Al₃PAs₂ (Imm2) / GGA-PBE / heat of formation -0.53 eV/atom
SnSSe, two-dimensional (2D) nanosheet / GGA-PBE (remark: doubtful: the gap is so narrow that the bands may be crossed or inverted) / theoretical electronic band gap 0.13 eV
rhenium(VI) chloride (R3̄), -2% uniaxial strain along [0001] / r2SCAN+rVV10 / lattice parameter a 5.954 Å / length of lattice vector c 15.92 Å / ρ 4.067 g/cm^3 / nearest-neighbor distance averaged over all atoms 2.283 Å / shortest Cl nearest-neighbour distance 2.283 Å / distance from Cl to its farthest first-shell neighbor 2.283 Å
HfRu (Pm3̄m), on the lattice of HfCo / GGA-PBEsol / theoretical electronic band gap 0.00 eV
ZrSi₇C₈ (Pm) / GGA-PBEsol (remark: without LO-TO splitting) / ω_max(Γ) 879 cm⁻¹
TlGaF4 (I-4m2) / GGA-PBEsol / lowest optical phonon frequency at Γ (imaginary shown as negative) -31.10 cm⁻¹
GaAl₂BN₄ (Pmm2) / vdW-DF-C09 / theoretical minimum direct band gap 2.350 eV
CoNiGeSi (Pmm2) / GGA-PBEsol (remark: doubtful: the average over energy may be far from the value at the Fermi level itself, and can even change the other way) / mean density of states in a window of roughly ±0.2 eV centred on EF 0.510 states/eV per atom
GeSb2SeTe3, sheet, +3.6% uniaxial strain in its plane, at right angles to a shortest lattice vector, other dimensions held / DFT-LDA (remark: doubtful) / electron affinity χ 5.48 eV
ThGa2 (I41/amd), +1.6% biaxial strain in the (001) plane / HSEsol / theoretical electronic band gap 0.00 eV; vs experiment: unstrained ThGa2 (Cc type, tetragonal, I41/amd): band gap = 0 eV (a metal, no gap)
zirconium trisulphide (P2₁/m), -2% biaxial strain in the (001) plane / HSE06@PBE / theoretical minimum direct band gap 1.980 eV; vs experiment: unstrained ZrS3 (ZrSe3 type, P21/m): smallest direct gap = 2.57 eV (single crystal, E perpendicular to b, optical absorption)
ordered CoHg₀.₅Cd₀.₅ (Fm3̄m) / GGA-PBE (remark: not the ground state) / lowest optical phonon frequency at Γ (imaginary shown as negative) 131.0 cm⁻¹
Ta₂NbW₂C₅ (C2/m) / PET-OMAD-S (machine-learned potential) / lowest optical phonon frequency at Γ (imaginary shown as negative) 25.41 cm⁻¹
AgInAsCl (P3m1), -1% biaxial strain in the (0001) plane / DFT-LDA / lowest optical phonon frequency at Γ (imaginary shown as negative) 25.82 cm⁻¹
ordered Sn₀.₅Ge₀.₅S₀.₅Te₀.₅ (R3m), -2.4% biaxial strain in the (0001) plane / CHGNet 0.3.0 (machine-learned potential) / lowest optical phonon frequency at Γ (imaginary shown as negative) -49.29 cm⁻¹
nickel disilicide (Fm3̄m) / GGA-PBEsol / heat of formation -0.42 eV/atom; vs experiment: formation enthalpy = -20.7 kcal/mol (CaF2 type)
YHfC₂ (R3̄m) / GGA-PBEsol / bulk modulus B0 183 GPa
AuInClBr (Amm2), on the lattice of AgInClBr / rev-vdW-DF2 / nearest-neighbor distance averaged over all atoms 2.901 Å / average Au-site bond length (5 nearest neighbors) 2.838 Å
ZrSSe (P3m1), on the lattice of MoSSe / PBE+D3(BJ) / nearest-neighbor distance averaged over all atoms 2.549 Å / average Zr-site bond length (6 nearest neighbors) 2.566 Å
cubic strontium titanium trioxide (Pm3̄m), +1.5% biaxial strain in the (001) plane / rigid-ion Morse (force field) / elastic strain energy 4.144 meV/atom / mean in-plane stress (negative in compression) 3.580 GPa
rutile SnO2 (P42/mnm), +1.6% biaxial strain in the (001) plane, other dimensions held / GLLB-SC / theoretical electronic band gap 2.66 eV; vs experiment: unstrained SnO2 (rutile, P42/mnm): band gap = 3.8 eV (powder, UV-vis-NIR diffuse reflectance)
FeCoB (Fmmm), +1.6% biaxial strain in the (100) plane, other dimensions held / GGA-PBEsol / total magnetic moment per atom 0.95 μ_B/atom
ordered Ta₀.₇₅Nb₀.₂₅Co₂ (P3m1) / PET-OMat-S (machine-learned potential) / mean atomic volume 12.6 Å^3/atom
Mn₃Fe₃GaSi (R3m), +0.5% uniaxial strain along [0001] / GGA-PBE (remark: doubtful) / mean density of states in a window of roughly ±0.2 eV centred on EF 0.580 states/eV per atom / spin polarisation in the vicinity of the Fermi level 69.77 % / maximum spin magnetic moment on a single atom 2.483 Bohr magnetons / elastic strain energy 0.269 meV/atom / axial stress under uniaxial loading (tensile positive) 1.655 GPa